{"formula": "Mg2Ni3Cu", "sg": "R-3m", "xc": "r2SCAN", "volume [Å³ per atom]": 13.1}
{"formula": "Ti2VMo3Os", "sg": "Pnma", "xc": "r2SCAN", "density [g/cm³]": 9.89, "energy above competing phases [meV/atom]": 14, "cohesive energy [eV/atom]": 5.90, "states at Fermi level [per eV per atom]": 0.69}
{"formula": "Rh2In3", "sg": "I4/mmm", "xc": "r2SCAN+rVV10", "density [g/cm³]": 10.38, "cohesive energy [eV/atom]": 4.27, "states at Fermi level [per eV per atom]": 0.527}
{"formula": "Zn2Pt3O8", "sg": "P4332", "xc": "r2SCAN", "density [g/cm³]": 9.19, "energy above competing phases [meV/atom]": 80, "cohesive energy [eV/atom]": 4.16}
{"formula": "Ba5NiBi2", "sg": "Pbam", "xc": "r2SCAN", "shear modulus [GPa]": 13, "Young's modulus [GPa]": 32}
{"formula": "Li4TaN3(010)", "sg": "Ibca", "xc": "r2SCAN", "adsorption energy of whole H2 in r2SCAN [eV]": -0.14}
{"formula": "wurtzite CdTe", "sg": "P63mc", "xc": "HSE06", "computed least direct gap [eV]": 1.61, "computed band gap with spin-orbit coupling [eV]": 1.31, "observed": "CdTe (P63mc): band gap 1.47 eV (film, UV-Vis absorption)"}
{"formula": "Tl2Ti5O11", "sg": "C2/m", "xc": "r2SCAN+U+rVV10", "computed least direct gap [eV]": 2.69}
{"formula": "Sr4Ti4O11", "sg": "Amm2", "case": "(100) surface", "xc": "r2SCAN", "work function [eV]": 1.96}
{"formula": "AcRhSi3", "sg": "I4mm", "xc": "r2SCAN", "density [g/cm³]": 7.27, "energy above competing phases [meV/atom]": -68, "cohesive energy [eV/atom]": 5.38, "states at Fermi level [per eV per atom]": 0.35}
{"formula": "CuGa3P2S2", "sg": "Pmc21", "case": "carriers: holes", "xc": "HSE06 with spin-orbit coupling where it matters, at 300 K", "density-of-states mass of the holes in HSE06 [mₑ]": 1.14}
{"formula": "ScTiRu4AlSi", "sg": "P4/mmm", "xc": "r2SCAN", "mean energy of a set of vacancies [eV]": 1.82}
{"formula": "Cd2Ga3As3Se2", "sg": "Imm2", "xc": "r2SCAN+rVV10", "energy above competing phases [meV/atom]": 30}
{"formula": "MgZrAs2", "sg": "R-3m", "xc": "r2SCAN", "volume [Å³ per atom]": 20.8}
{"formula": "Ga3HfSe3S2", "sg": "P3m1", "xc": "r2SCAN", "density [g/cm³]": 5.10, "energy above competing phases [meV/atom]": 6, "cohesive energy [eV/atom]": 4.21}
{"formula": "Lu2C", "sg": "P42/mnm", "xc": "r2SCAN+D4", "energy of formation [eV per atom]": -0.38}
{"formula": "TlTiSbO6", "sg": "P312", "xc": "r2SCAN", "computed least direct gap [eV]": 2.19}
{"formula": "RbSc4S6", "sg": "C2/m", "xc": "r2SCAN", "energy of formation [eV per atom]": -2.15}
{"formula": "AgTe(01-13)", "sg": "P-3m1", "xc": "r2SCAN+D4", "work function [eV]": 4.97}
{"formula": "Co3AlSi5", "sg": "C2/c", "case": "(11-2) surface", "xc": "the study of adsorption in HSE06 (starting from r2SCAN's structures)", "adsorption energy of H by HSE06 [eV]": -0.79}
{"formula": "YSb(BF4)2F6", "sg": "C2221", "xc": "r2SCAN", "energy of formation [eV per atom]": -3.14}
{"formula": "Pt2CuGa", "sg": "P4/mmm", "xc": "r2SCAN", "net moment [μB per atom]": 0.00}
{"formula": "Ba3La7Cr7Ti3O30", "sg": "P1", "xc": "r2SCAN+U", "bulk modulus [GPa]": 186}
{"formula": "CsMg4Ga5Te12", "sg": "P1", "xc": "r2SCAN", "density [g/cm³]": 4.68, "energy above competing phases [meV/atom]": 0, "cohesive energy [eV/atom]": 2.97}
{"formula": "CuUO3Cl", "sg": "Imma", "xc": "r2SCAN+rVV10", "bulk modulus [GPa]": 64}
{"formula": "Zr3Pd3Sb4", "sg": "I-43d", "xc": "r2SCAN", "net moment [μB per atom]": 0.00}
{"formula": "Ag11V12O36", "sg": "C2", "xc": "r2SCAN+U", "remark": "the magnetic order is undecided", "net moment [μB per atom]": 0.02}
{"formula": "MgNb2Ir2Zn3", "sg": "I-42d", "case": "(001) surface", "xc": "r2SCAN", "work function [eV]": 3.85}
{"formula": "KTiW6Si14N28", "sg": "P-6", "xc": "r2SCAN+rVV10", "volume [Å³ per atom]": 12.1}
{"formula": "L12 NbRu3(111)", "xc": "r2SCAN", "work function [eV]": 4.65}
{"formula": "Mn2FeAl(112)", "sg": "Imm2", "xc": "r2SCAN", "adsorption energy of whole NH3 in r2SCAN [eV]": -0.72}
{"formula": "Cs2CuNbTe4", "sg": "Fddd", "xc": "r2SCAN+rVV10, with faces that a learned potential relaxed and DFT didn't", "formation energy of a 5 nm particle, from slabs that a learned potential relaxed and DFT didn't [eV per atom]": -0.736}